Crystal, Space group, Case, Functional, Computed energy gap [eV], experimental value
triclinic AlScSe3TeZn, "P1, triclinic", -, DFT-LDA, 1.02, -
monoclinic AgSScSe, "Cm, monoclinic", "(010)-plane biaxial strain: -3%, cell clamped out of plane", DFT-LDA, 0.49, -
rhombohedral BaBiO3, -, uniaxial strain ∥ [0001]: -1.6%, HSE, 1.05, -
orthorhombic Ba2Sr2ZnCd intermetallic, "Amm2, orthorhombic", -, HSE12s, 0.00, -
tetragonal CaSc2Ir3 intermetallic, "P4/mmm, tetragonal", -, optB88-vdW, 0.00, -
2H delafossite AlCuO2, -, uniaxial strain ∥ [1-100]: -1.5%, HSE, 3.51, -
hexagonal BBa3O3Sb, "P63/mmc, hexagonal", in the unit cell of Sr3BSbO3, DFT-LDA, 1.06, -
tetragonal calcium beryllium fluoride (CaBeF4), "I41/a, tetragonal", shear strain of +3.6% between the [110] and [001] directions, DFT-LDA, 7.77, -
tetragonal sodium niobium oxide (NaNbO3), "P4mm, tetragonal", -, AM05, 1.71, NaNbO3 (Pbcm): band gap = 3.4 eV (photoconductivity)
monoclinic Ge2Si2Sn, "Cm, monoclinic", -, HSE, 0.59, -
tetragonal HfTiCu intermetallic, "P4/nmm, tetragonal", -, r²SCAN, 0.00, -
monoclinic thallium palladium mercury chloride (Tl2PdHgCl6), "C2/m, monoclinic", shear strain of +4.5% between the [001] and [010] directions, B3PW91, 3.19, -
BaRhIrSi2, I-4m2, -, DFT-LDA, 0.00, -
TiCd2Sn, P4/mmm, -, r²SCAN, 0.00, -
rhombohedral CdGaSSb, "R3m, rhombohedral", (11-20)-plane biaxial strain: -1.6%, HSE, 0.90, -
monoclinic magnesium cadmium beryllium sulfide (MgCd2BeS4), "Pm, monoclinic", -, HSE, 3.05, -
tetragonal strontium indium nitride (SrInN), "P4/nmm, tetragonal", -, DFT-LDA, 0.00, -
rhombohedral lead tin sulfide (Pb3SnS4), "R-3m, rhombohedral", (0001)-plane biaxial strain: +2.4%, TPSS, 0.00, -
tetragonal scandium zirconium zinc carbide (Sc2ZrZnC), "P4/mmm, tetragonal", -, HSE, 0.00, -
orthorhombic ZrNbWPd intermetallic, "Immm, orthorhombic", uniaxial strain ∥ [010]: -2%, HSEsol, 0.00, -
ilmenite MgO3Sn, -, -, CAM-B3LYP, 7.57, "MgO3Sn (phase not stated): optical gap = 3.38 eV (film, direct allowed, spray-deposited from 1:1 Mg:Sn solution, annealed at 500 C, Tauc plot)"
tetragonal NbMoPd intermetallic, "P4/nmm, tetragonal", -, PBEsol+SOC, 0.00, -
monoclinic strontium palladium platinum hydride (Sr2PdPtH8), "C2/m, monoclinic", -, r²SCAN, 2.01, -
tetragonal Ga3P2Sb, "I-4m2, tetragonal", -, GGA-PBEsol, 0.44, "Ga3P2Sb (alloy, F-43m): band gap = 1.7 eV (film, spectroscopic ellipsometry)"